First-principles data

Calculations on the (100) face of stishovite (SiO2) (film thickness 10.5 Å) with GGA-PBEsol yield a theoretical smallest direct gap of 4.693 eV. As measured, bulk SiO2 (P42/mnm) has an optical gap of 8.75 eV (single crystal, 290 K, optical absorption threshold).
With GGA-PBEsol, we obtain for the (001) surface of Zr2N in P42/mnm (6.6 Å film) a density of states within about 0.2 eV of the Fermi level of 0.940 states/eV per atom.
With GGA-PBE, we obtain for the neutral O vacancy (VO) (site 2 of 3) in rhombohedral PbRe2O6 in R-3m, no. 166 (cell size N_atoms = 27) a mean outward shift of the defect site's first shell of neighbours of 0.034 Å and a largest shift of a host atom of 0.815 Å.
With rev-vdW-DF2, we obtain for the neutral Te vacancy (VTe) (site 8 of 8) in monoclinic Ge2BiSb3Te8 in Pm, no. 6 (pure-element reservoirs, 28-atom supercell) a formation energy of 1.65 eV.
With PBE+D3(BJ), we obtain for a sheet of monoclinic Bi2InSbTe6 in Pm, no. 6 (2 ML) (remark: doubtful) an ionization potential of 5.14 eV.
Calculations on the monoclinic ordered Mg0.5Zn0.5O (010) surface in C2/m, no. 12 (film thickness 4.6 Å) with HSE06@PBE (remark: doubtful: the step to a band edge, which was taken from another method's bands, may not hold here) yield an ionization potential of 5.88 eV.
With HSE06@PBE, we obtain for the neutral Se vacancy (VSe) (site 1 of 3) in hexagonal ordered WS0.5Se1.5 in P-6m2, no. 187 (cell size N_atoms = 36) a theoretical widest gap near the Fermi level of 0.964 eV and a theoretical gap between filled and empty levels of 0.964 eV.
With GGA-PBE, we obtain for a sheet of WSSe in R3m (1 layer) (remark: doubtful) an ionization potential of 4.99 eV.
Calculations on the trigonal In2GaAs3 (11-20) surface in P3m1, no. 156 (film thickness 6.3 Å) with PBE+D3 yield an ionization potential of 4.88 eV.
Calculations on Cu in Fm-3m with DFT-LDA yield a density of states within about 0.4 eV of the Fermi level of 0.277 states/eV per atom.
Calculations on trigonal PtNiAl3 in P3m1, no. 156 with MACE-MPA-0 (machine-learned potential) yield a bulk modulus of 147 GPa.
Calculations on tolbachite (CuCl2) with SevenNet-0+D3(BJ) (machine-learned potential) yield a volume of 21.5 Å³ per atom. As measured, it has a volume of 21.92 Å³/atom (diffraction).